Q: What does DFT (PBE) give for the (010) surface of PtNi2 in P21/m (4.0 Å film)?
A: The electron work function is 4.78 eV.

Task: estimate the PW91 result for a (11-20)-oriented surface of tantalum monosulfide (TaS) in P-6m2 (film thickness 9.8 Å).
Answer: electron work function 4.05 eV

Q: What does DFT (r2SCAN) give for a (100)-oriented surface of ordered Mg0.5Zn0.5O in Cmmm (film thickness 7.8 Å)?
A: The electron work function is 6.05 eV.

Task: estimate the DFT (PBEsol) result for a (010)-oriented surface of Pb3Se2Te in C2/c (film thickness 6.6 Å).
Answer: electron work function 4.44 eV

Q: What does DFT (r2SCAN) give for a slab cut parallel to the (001) plane of columbium carbide (NbC) (thickness: approx. 11 Å)?
A: The electron work function is 3.63 eV.

Q: What does vdW-DF2 give for a (110)-oriented surface of divanadium nitride (V2N) in I4_1/amd (film thickness 7.0 Å)?
A: The electron work function is 3.43 eV.

Task: estimate the DFT (PBEsol) result for a (010)-oriented surface of ordered Zr0.5Ti0.5Si2 in Amm2 (film thickness 3.6 Å).
Answer: electron work function 4.40 eV

Task: estimate the DFT (PBEsol) result for a (110)-oriented surface of AgAlRuTi in F-43m (film thickness 8.9 Å).
Answer: electron work function 4.53 eV

Task: estimate the DFT-LDA result for the (110) surface of YCu in Pm-3m (7.3 Å film).
Answer: electron work function 3.47 eV

Q: What does rVV10 give for a two-dimensional (2D) nanosheet of ReS3TeW in P2_1/m (thickness of 3 layers) (remark: doubtful)?
A: The electron work function is 4.84 eV.

Task: estimate the r2SCAN+rVV10 result for the (110) surface of TaNb3 in Fm-3m (9.4 Å film).
Answer: electron work function 4.79 eV

Q: What does DFT-LDA give for the (110) surface of VMn in Pm-3m (15.9 Å film) (remark: doubtful)?
A: The electron work function is 5.03 eV.

Q: What does DFT (PBEsol) give for the (100) surface of W2MoSi6 in C2/m (15.7 Å film)?
A: The electron work function is 4.47 eV.

Q: What does DFT (PBE) give for a slab cut parallel to the (010) plane of cobalt monoboride (CoB) (approx. thickness 11 Å, P instead of the outermost B)?
A: The electron work function is 5.08 eV.

Task: estimate the DFT (PBE) result for the (11-20) surface of AuCuSn2 in P-3m1 (6.5 Å film).
Answer: electron work function 4.33 eV

Task: estimate the DFT-LDA result for the (100) surface of ZrTiSi2 in Pmn21 (7.5 Å film).
Answer: electron work function 3.72 eV

Task: estimate the DFT (PBEsol) result for a (100)-oriented surface of Co2Ge2Y in I4/mmm (film thickness 5.9 Å).
Answer: electron work function 4.23 eV

Q: What does DFT (PBEsol) give for a (110) film of Nb (about 9 Å thick)?
A: The electron work function is 4.62 eV.

Task: estimate the DFT (PBE) result for a (100)-oriented surface of CCrTe in Pmn2_1 (film thickness 6.8 Å).
Answer: electron work function 4.43 eV

Task: estimate the DFT (PBEsol) result for the (100) surface of Al2Cd in I4/mmm (6.1 Å film).
Answer: electron work function 4.35 eV

Q: What does DFT (PBE) give for the (100) surface of IrPtSi2 in Pmn21 (5.3 Å film)?
A: The electron work function is 4.93 eV.

Task: estimate the AM05 result for a slab cut parallel to the (010) plane of titanium monosilicide (TiSi) (thickness: approx. 8 Å).
Answer: electron work function 3.26 eV

Task: estimate the AM05 result for a slab cut parallel to the (111) plane of FeNi3 (approx. thickness 8 Å, Pt instead of the outermost Ni).
Answer: electron work function 5.35 eV

Q: What does DFT (PBE) give for a slab cut parallel to the (110) plane of wolfram (W) (approx. thickness 11 Å, Nb instead of the outermost W)?
A: The electron work function is 4.56 eV.

Task: estimate the DFT (PBEsol) result for a (110)-oriented surface of iridium(IV) oxide (IrO2) in Pa-3 (film thickness 3.4 Å).
Answer: electron work function 5.07 eV

Task: estimate the DFT-LDA result for a (11-20)-oriented surface of titanium monoaluminide (TiAl) in P-6m2 (film thickness 8.5 Å).
Answer: electron work function 3.62 eV

Q: What does DFT-LDA give for a slab cut parallel to the (100) plane of CuTi (thickness: approx. 8 Å)?
A: The electron work function is 3.85 eV.

Experimentally, WTe2 (Pmn21) has a work function of 4.9 eV ((001) face, laser ARPES).
Q: What does PBE+D3(BJ) give for a two-dimensional (2D) nanosheet of Td-tungsten(IV) telluride (thickness of 2 layers)?
A: The electron work function is 4.36 eV.

Q: What does DFT (PBEsol) give for a (110)-oriented surface of NiRu in P4/mmm (film thickness 5.4 Å)?
A: The electron work function is 4.96 eV.

Task: estimate the PW91 result for a two-dimensional (2D) nanosheet of CrSe4Ta3Te4 (remark: not the ground state).
Answer: electron work function 4.75 eV

Task: estimate the DFT (PBEsol) result for a (10-10)-oriented surface of HfN3Zr2 in P-3m1 (film thickness 5.5 Å).
Answer: electron work function 3.82 eV

Task: estimate the PBE+D3(BJ) result for a two-dimensional (2D) nanosheet of ReSSe in P-3m1 (thickness of 2 layers).
Answer: electron work function 4.18 eV